Simulation summary

PBE run on CoCuAl2 [P4/mmm, tetragonal], under uniaxial strain of +3% in the [001] direction, other dimensions fixed finished: DOS near EF (about ±0.2 eV) = 0.369 states/eV per atom, average vF = 5.653 10⁵ m/s, electron spin polarization in an energy window around EF = 4.41 %, maximum site-projected spin moment = 0.512 μ_B, strain-induced change in total energy = 5.180 meV/atom, σ (uniaxial, tension positive) = 4.442 GPa
rev-vdW-DF2 run on ordered Hf0.8Zr0.2N [R-3m, rhombohedral], P = 3 GPa finished: DOS near EF (about ±0.2 eV) = 0.295 states/eV per atom
LDA run on Ag6AlBi [Pmm2, orthorhombic] finished: DOS near EF (about ±0.2 eV) = 0.287 states/eV per atom
PBEsol run on Li4NbO4 [I4/m], +1.5% biaxial strain in the (001) plane, other dimensions held (remark: doubtful: the k-mesh, or the interpolation on it, may be too coarse) finished: DOS near EF (about ±0.2 eV) = 0.031 states/eV per atom
PBE+D2 run on kappa-Fe3AlC finished: DOS near EF (about ±0.2 eV) = 0.907 states/eV per atom, electron spin polarization in an energy window around EF = -61.66 %, maximum site-projected spin moment = 1.022 μ_B
LDA run on SnSiTe [P4/nmm] finished: DOS near EF (about ±0.2 eV) = 0.431 states/eV per atom
PBE run on Heusler ZrCu2Al [Fm-3m, cubic] finished: DOS near EF (about ±0.2 eV) = 0.322 states/eV per atom, average vF = 7.025 10⁵ m/s, VRH shear modulus G = 47.14 GPa, VRH-averaged elastic modulus E = 126.0 GPa, single-crystal elastic constant C11 = 168.8 GPa, single-crystal elastic constant C12 = 108.7 GPa
PBEsol run on V4Pd2AlBi [Cm], on the lattice of Mn4Pd2AlBi finished: DOS near EF (about ±0.2 eV) = 1.074 states/eV per atom, electron spin polarization in an energy window around EF = -11.33 %, maximum site-projected spin moment = 0.423 μ_B
PW91 run on Ag2H [P-3m1, trigonal] finished: DOS near EF (about ±0.2 eV) = 0.133 states/eV per atom
LDA run on VNbSe4 [Cmmm, orthorhombic], ε_biax = -2% in the (001) plane finished: DOS near EF (about ±0.2 eV) = 0.783 states/eV per atom, maximum site-projected spin moment = 0.000 μ_B
r2SCAN run on β′-AgZn finished: DOS near EF (about ±0.2 eV) = 0.234 states/eV per atom, average vF = 14.67 10⁵ m/s
PBE run on Hf2TiWSi4 [Pmmm, orthorhombic], P = 12 GPa finished: DOS near EF (about ±0.2 eV) = 0.528 states/eV per atom
PBEsol run on HfVS4 [P-4m2, tetragonal] finished: DOS near EF (about ±0.2 eV) = 0.529 states/eV per atom, electron spin polarization in an energy window around EF = 86.40 %, maximum site-projected spin moment = 1.220 μ_B
MS2 run on FeAs [Fm-3m, cubic] (remark: not the ground state) finished: DOS near EF (about ±0.2 eV) = 1.164 states/eV per atom, average vF = 4.234 10⁵ m/s, electron spin polarization in an energy window around EF = -56.88 %, maximum site-projected spin moment = 2.360 μ_B; vs expt.: FeAs (MnP type, Pnma): ordered moment = 0.5 μB (for Fe, double-helical spin order)
LAK run on L12 TiRh3, same cell size and shape as HfRh3 finished: DOS near EF (about ±0.2 eV) = 0.935 states/eV per atom, average vF = 3.958 10⁵ m/s
PBE run on MnP-type NiSi [Pnma], +1% uniaxial strain along [010], other dimensions held finished: DOS near EF (about ±0.2 eV) = 0.248 states/eV per atom
r2SCAN run on TiVSi4 [Amm2, orthorhombic], ε_biax = +2.4% in the (010) plane finished: DOS near EF (about ±0.2 eV) = 0.434 states/eV per atom
revPBE run on LuCu2Li [Fm-3m, cubic], same cell size and shape as LuCu2In finished: DOS near EF (about ±0.2 eV) = 0.685 states/eV per atom, average vF = 5.453 10⁵ m/s
PBE run on CoNi3Si4 [R3, rhombohedral] finished: DOS near EF (about ±0.2 eV) = 0.302 states/eV per atom
PBEsol run on NbGeSb [P4/nmm, tetragonal], under uniaxial strain of +3% in the [110] direction finished: DOS near EF (about ±0.2 eV) = 0.297 states/eV per atom, strain-induced change in total energy = 12.62 meV/atom, σ (uniaxial, tension positive) = 6.943 GPa
PBEsol run on ReSeTe, 2D slab finished: DOS near EF (about ±0.2 eV) = 0.801 states/eV per atom
MS2 run on RuSe2 [P6_3/mmc, hexagonal] finished: DOS near EF (about ±0.2 eV) = 0.783 states/eV per atom
PBEsol run on PtNiSi2 [Pmc2_1, orthorhombic], ε_biax = -2% in the (010) plane finished: DOS near EF (about ±0.2 eV) = 0.261 states/eV per atom
LDA run on beta-MnO2 [P42/mnm], +2.25% uniaxial strain along [110] finished: DOS near EF (about ±0.2 eV) = 0.374 states/eV per atom, maximum site-projected spin moment = 2.261 μ_B; vs expt.: unstrained MnO2 (rutile, P42/mnm): ordered moment = 2.34 μB (for Mn, neutron scattering)
PBE run on B2 TiRu [Pm-3m, cubic] finished: DOS near EF (about ±0.2 eV) = 0.262 states/eV per atom, average vF = 6.695 10⁵ m/s, VRH shear modulus G = 110.2 GPa, VRH-averaged elastic modulus E = 282.9 GPa, single-crystal elastic constant C11 = 423.1 GPa, single-crystal elastic constant C12 = 114.9 GPa
PBEsol run on Ni4GeSi3 [Pm] finished: DOS near EF (about ±0.2 eV) = 0.301 states/eV per atom
PBE run on Hf5CN4 [C2/m, monoclinic], under uniaxial strain of -1.5% in the [010] direction finished: DOS near EF (about ±0.2 eV) = 0.275 states/eV per atom, strain-induced change in total energy = 3.417 meV/atom, σ (uniaxial, tension positive) = -6.176 GPa
PBE+D3(BJ) run on Pd3In2AlI2 [I-4m2, tetragonal] finished: DOS near EF (about ±0.2 eV) = 0.272 states/eV per atom
PBEsol run on A15 Nb3Ga [Pm-3n] finished: DOS near EF (about ±0.2 eV) = 1.563 states/eV per atom
PBE run on FeNi3 [I4/mmm, tetragonal] finished: DOS near EF (about ±0.2 eV) = 1.016 states/eV per atom, average vF = 2.351 10⁵ m/s, electron spin polarization in an energy window around EF = -68.66 %, maximum site-projected spin moment = 2.829 μ_B, isotropically averaged Drude plasma energy = 5.491 eV, free-carrier plasma energy in the ab plane = 5.426 eV; vs expt.: Fe0.25Ni0.75 (Pm-3m): ordered moment = 3.1 μB (single crystal, for Fe, 300 K, atomically ordered, neutron scattering)
PBEsol run on Sr2TiNbO6 [P4/mmm], -0.8% biaxial strain in the (110) plane finished: DOS near EF (about ±0.2 eV) = 0.187 states/eV per atom, strain-induced change in total energy = 1.853 meV/atom, direction-averaged in-plane stress σip (positive for tension) = -2.815 GPa
PBE run on GeSiCSn [R3m, rhombohedral], (0001) biaxial strain, ε∥ = -3%, ε⊥ = 0 finished: DOS near EF (about ±0.2 eV) = 0.076 states/eV per atom, strain-induced change in total energy = 26.82 meV/atom, direction-averaged in-plane stress σip (positive for tension) = -7.781 GPa